Calculated properties

Within r2SCAN+D3(BJ), C6H6Se6 (P21/c) is found to have a density of 3.350 g/cm³, a mean distance to the nearest neighbour of 1.363 Å, a lattice constant a of 8.594 Å, a lattice constant b of 6.275 Å, a lattice constant c of 10.50 Å and a β of the conventional cell of 104.9 °.
Within TPSSh, C22H17N (C2) (at 4 GPa) is found to have a calculated smallest direct gap of 3.428 eV.
Within HSE06+D3(BJ), C28H18N2O2 (P21/c) (at 4.5 GPa) is found to have a calculated band gap of 0.65 eV. Experiment gives C28H18N2O2 (P21/c) an optical gap of 1.7 eV (film, UV-vis absorption edge).
Within r2SCAN meta-GGA, CsNaInBi intermetallic (R3m) is found to have a hole mass (harmonic mean over directions) of 0.399 m_e.
Nb₃Al intermetallic (P4/mmm) (+4.5% shear, axes [110] and [001]) was studied in DFT (PBEsol) (remark: doubtful), where its mean Fermi velocity equals 3.533 10⁵ m/s.
MnS6F2 (C2/m) (spins ferromagnetic) was studied in rev-vdW-DF2, where its formation energy equals -0.71 eV/atom.
UIrGa₅ intermetallic (P4/mmm) (+0.5% [100] uniaxial strain) was studied in DFT (PBEsol), where its lowest optical phonon at the zone centre (negative if imaginary) equals 101.4 cm⁻¹.
Within HISS, LuPdAl intermetallic (Pnma) (+1.5% [001] uniaxial strain) is found to have a density of states within about 0.4 eV of the Fermi level of 0.324 states/eV per atom, an energy relative to the unstrained cell of 0.968 meV/atom and a uniaxial stress, positive in tension of 1.062 GPa.
Within PET-MAD-S 1.6 (machine-learned potential), RhSn₂ intermetallic (Fm3̄m) is found to have a shear modulus (Hill average) of 32.71 GPa, a Young's modulus (Hill average) of 88.33 GPa, an elastic constant C11 of 144.0 GPa, an elastic constant C12 of 75.42 GPa, an elastic constant C44 of 31.69 GPa and a Poisson's ratio (Hill average) of 0.350.
Within PET-MAD-S 1.6 (machine-learned potential), Ag₃GeF₇ (R3m) is found to have a bulk modulus of 65 GPa.
Within DFT-LDA, the barium sodium arsenide BaNa₆As (R3̄m) (remark: doubtful: it includes the strain energy of another functional's geometry) is found to have a formation energy of -0.09 eV/atom.
Within DFT (PBEsol), CdIn₂GeBi₄ (I4̄2m) is found to have a volume of 35.8 Å³/atom.